We ran PBEsol on a Ni dopant on a Pd site (Ni_Pd) in PdAu (No. 166) (under +1% of biaxial strain in the (0001) plane ({111} on the underlying cubic axes), 1 in 16) (remark: doubtful) and found that its density of states within about 0.4 eV of the Fermi level is 0.704 states/eV per atom and its spin polarisation near the Fermi level is -10.01 %.
We ran r²SCAN+D3(BJ) on alpha-Li3N and found that its volume is 10.8 Å³/atom. In the lab, it shows a volume of 11.36 Å³/atom (diffraction).
When Na2CuF4 (No. 14) is calculated with PBEsol, the lattice constant a is 3.302 Å, the lattice constant b is 9.216 Å and the lattice constant c is 5.630 Å. As measured, Na2CuF4 (P21/c) has a = 3.267 Å (single crystal, single-crystal X-ray diffraction, on the paper's own axes).
We ran optB88-vdW on the (110) B1 ScN surface (9.6 Å film) and found that its calculated smallest direct gap is 0.843 eV. In experiments on bulk ScN (rock-salt, Fm-3m), the smallest direct gap is 2.1 eV.
When In3PAs2 (No. 44) is calculated with PET-OMAD-S (machine-learned potential), the energy of formation is -0.20 eV/atom.
We ran PBEsol+D3 on a neutral As vacancy defect (Vac_As) (next to 2 Al and 2 Ga) in Ga3AlAs2Sb2 (No. 25) (32-atom cell, from the pure elements) (remark: doubtful: it includes the strain energy of another functional's geometry) and found that its defect formation energy is 3.40 eV.
We ran r²SCAN on the (11-20) ordered Sn0.25Si0.75 surface (No. 156) (8.0 Å film, hydrogen-capped) and found that its surface energy relative to the bulk and H2 molecules is 0.101 J/m².
We ran MACE-MPA-0 (machine-learned potential) on the (010) Fe2Co2PtNi surface (No. 38) (5.5 Å film) and found that its surface energy is 2.22 J/m2.
When the (001) surface of Al4SiO8 (C2/m) (7.4 Å film) is calculated with RPBE, the electron affinity is 3.87 eV.
We ran revPBE+D3(BJ) on the (11-20) In3Ga2AsSb4 surface (No. 160) (4.5 Å film) (remark: doubtful: it includes the strain energy of another functional's geometry) and found that its surface energy is 0.59 J/m2.
We ran LDA on Ni substituting for Cr in W2MoCrN4 (P-3m1) (1 in 4) (remark: doubtful) and found that its substitution energy is 1.49 eV.
We ran PBE on La substituting for Ba in BaPd2P2 (P4/mmm) (12.5% La) and found that its density of states within about 0.4 eV of the Fermi level is 0.355 states/eV per atom.
When a neutral Ge vacancy defect (Vac_Ge) in GeSi5 (No. 2) (24-atom cell, Si-rich) is calculated with r²SCAN (remark: doubtful: it includes the strain energy of another functional's geometry), the defect formation energy is 3.31 eV.
When a Ta dopant on a Hf site (Ta_Hf) (next to 6 Te) in HfSeTe (No. 187) (25% Ta) is calculated with rev-vdW-DF2, the lattice constant a is 3.704 Å, the lattice constant c is 13.43 Å, the mean distance from the doped site to its 6 nearest neighbours is 2.813 Å and the change in volume per atom is -2.886 %.
We ran PBEsol on the (010) ordered Ge0.5Si0.5O2 surface (No. 65) (9.3 Å film) (remark: doubtful: it includes the strain energy of another functional's geometry) and found that its surface energy is 1.27 J/m2.
When the (10-10) ScIn2Al3N6 surface (No. 157) (4.9 Å film) is calculated with PBEsol, the surface energy is 1.71 J/m2.
We ran LDA on a Hg dopant on a Ga site (Hg_Ga) (site 2 of 3) in InGa3Te2Se2 (No. 156) (1 in 12) (remark: doubtful: it includes the strain energy of another functional's geometry) and found that its substitution energy is 0.70 eV.
When rutile MgF2 (P42/mnm) is calculated with PBEsol, the energy of formation is -3.57 eV/atom. In experiments on it, the formation enthalpy is -263.5 kcal/mol, or -3.809 eV/atom (single crystal, 298 K).
We ran TPSS on a Be dopant on a B site (Be_B) in InBNSb (No. 156) (1 in 9) and found that its density of states within about 0.4 eV of the Fermi level is 0.147 states/eV per atom.
When the (111) surface of cubic Ag2O (Pn-3m) (10.9 Å film) is calculated with PET-OMat-S (machine-learned potential), the surface energy is 0.47 J/m2.
We ran PBE on a Br dopant on a Te site (Br_Te) in Ca3CTe (No. 221) (1 in 7) and found that its substitution energy is 0.85 eV.
When Ruddlesden–Popper Cs2CdCl4 is calculated with PBE+D3(BJ), the energy of formation is -1.97 eV/atom. When Cs2CdCl4 (I4/mmm) is measured, the formation enthalpy is -1326 kJ/mol (powder, 298.1 K, solution calorimetry).
When a neutral Ir vacancy defect (Vac_Ir) in C15 ScIr2 (No. 227) (24-atom cell, Ir-rich) is calculated with PBE (remark: doubtful: it includes the strain energy of another functional's geometry), the defect formation energy is 1.83 eV.
When neutral O at an interstitial site (O_i) in AuCrS2 (No. 166) (28-atom cell, from the pure elements) is calculated with r²SCAN (remark: doubtful: it includes the strain energy of another functional's geometry), the defect formation energy is 1.04 eV.